Calculated properties

1. VSi19CN29H10 (P1): r²SCAN V/N 10.2 Å³ per atom
2. YAlAs2 (P3m1, trigonal): r2SCAN+rVV10 V/N 24.3 Å³ per atom
3. Cr4Nb5O18 (P4_2nm, tetragonal): r2SCAN+U V/N 11.0 Å³ per atom
4. ScCr2Co (Pmma, orthorhombic): r²SCAN V/N 14.4 Å³ per atom
5. FeCoRhSbAs4 (Cc): r2SCAN+rVV10 V/N 17.0 Å³ per atom
6. Mo2Te3 (P-1, triclinic): r2SCAN+rVV10 V/N 26.3 Å³ per atom
7. Th5IrGa3P3 (P3m1, trigonal): r²SCAN V/N 23.9 Å³ per atom
8. Ba2O(O2) (I4_1/amd, tetragonal): r²SCAN V/N 18.5 Å³ per atom
9. AgNOF4 (P2_1/c, monoclinic): r²SCAN V/N 14.2 Å³ per atom
10. AgNiPS4 (P1, triclinic): r2SCAN+rVV10 V/N 18.9 Å³ per atom
11. AuGaSiF6 (P-1): r²SCAN V/N 14.1 Å³ per atom
12. AlRuVO5 (P2_1/c, monoclinic): r²SCAN V/N 9.5 Å³ per atom
13. NbCuAu4As2 (C2/m, monoclinic), no spin: r2SCAN+rVV10 V/N 17.3 Å³ per atom
14. beta-Al2TiO5 (Cmcm, orthorhombic): r2SCANh V/N 10.1 Å³ per atom
15. BaZrO2 (I4/mmm, tetragonal): r²SCAN V/N 19.6 Å³ per atom
16. ScNiAg3Bi3 (Amm2, orthorhombic): r2SCAN+rVV10 V/N 22.4 Å³ per atom
17. Li5Fe3O8 (C222): r2SCAN+U V/N 8.6 Å³ per atom
18. Ti2AuGa (I-4m2, tetragonal): r²SCAN V/N 16.4 Å³ per atom
19. ZnGe2(NH3)2(CH3)2SeS3 (P1): HSE V/N 19.3 Å³ per atom
20. AlB (P-3m1, trigonal): r²SCAN V/N 10.6 Å³ per atom
21. TaVO4F2 (P1, triclinic): r²SCAN V/N 15.3 Å³ per atom
22. Sc2MoO6 (I-42m, tetragonal), no spin: r²SCAN V/N 12.1 Å³ per atom
23. CuInO3 (Pnma): r2SCAN+U V/N 10.3 Å³ per atom
24. Pd3AgAuZn4Al (P4mm, tetragonal): r2SCAN+rVV10 V/N 14.4 Å³ per atom
25. NaCdOF (P4/mmm, tetragonal): r2SCAN+rVV10 V/N 12.6 Å³ per atom
26. Be3As4Se (P-4m2, tetragonal): r²SCAN V/N 18.5 Å³ per atom
27. Bi2MoO5 (P-1, triclinic): r2SCAN+rVV10 V/N 18.2 Å³ per atom
28. Cs4Mn3(AsF6)F9 (Pmmn): r2SCAN+U V/N 18.9 Å³ per atom
29. CaSO4 (P-3, trigonal): r²SCAN V/N 16.8 Å³ per atom; vs lab value: CaSO4 (Cmcm): volume = 12.73 Å³/atom (diffraction)
30. CuC (Immm, orthorhombic), no spin: r²SCAN V/N 14.0 Å³ per atom
31. CuSe (Pmmn), no spin: r2SCAN+rVV10 V/N 19.2 Å³ per atom; vs lab value: CuSe (P63/mmc): volume = 19.31 Å³/atom (diffraction)
32. BaTe (Immm, orthorhombic): r2SCAN+rVV10 V/N 39.2 Å³ per atom; vs lab value: BaTe (Fm-3m): volume = 42.62 Å³/atom (diffraction)